First-principles data

crystal & symmetry & system & measured & functional & remark & result \\
\hline
alpha-SnO & P4/nmm & +1% biaxial strain in the (001) plane & - & optB88-vdW & doubtful: the pseudopotential, basis or grid may have caused an error; without LO-TO splitting & top optical phonon 539 cm-1 \\
Pb$_{2}$HfSnO$_{6}$ & P4mm & - & - & rSCAN & - & hole mass (harmonic mean over directions) 0.691 m_e \\
Li$_{2}$Ta$_{2}$P$_{3}$Cl$_{3}$ & Amm2 & - & - & MACE-MPA-0 (machine-learned potential) & doubtful: it relaxed to a cell whose proportions differ from the given one's by over 8% & bulk modulus 51 GPa \\
Nb$_{3}$V$_{2}$N$_{5}$ & Amm2 & - & - & LAK & doubtful: it includes the strain energy of another functional's geometry & energy of formation -1.20 eV/atom \\
Ca2CuO2Br2 & - & sheet, +2.4% biaxial strain in its plane & - & PET-OMAD-S (machine-learned potential) & - & energy relative to the unstrained cell 12.32 meV/atom; mean in-plane stress, positive in tension 3.682 N/m \\
Pb$_{2}$SiC & Cm & - & - & DFT (LDA) & - & volume 20.2 Å³/atom \\
Ca$_{2}$Cd$_{2}$AlAs & P$\bar{6}$ & - & - & DFT-PBEsol & - & volume 23.1 Å³/atom \\
PtGe & R$\bar{3}$m & - & PtGe (Pnma): volume = 16.14 Å³/atom (diffraction) & PET-MAD-S 1.6 (machine-learned potential) & doubtful: it relaxed to a cell whose proportions differ from the given one's by over 8% & volume 22.8 Å³/atom \\
ZrVSi$_{2}$ & Pmc2$_{1}$ & - & - & DFT-PBE & - & volume 15.7 Å³/atom \\
LiIn$_{3}$ & Pm$\bar{3}$m & at the lattice parameters of YIn$_{3}$ & - & PW91 & - & bulk modulus 25 GPa \\
CuCrNI & R3m & at 4 GPa & - & r2SCAN+rVV10 & not the ground state & density of states within about 0.2 eV of the Fermi level 0.497 states/eV per atom; mean Fermi velocity 2.622 10⁵ m/s; spin polarisation near the Fermi level 77.54 %; largest spin moment on one atom 3.227 μB \\
InAlO$_{3}$ & R3m & [0001] axis strained uniaxially by +1.6% & - & DFT-PBE & - & mean transverse strain -0.434 % \\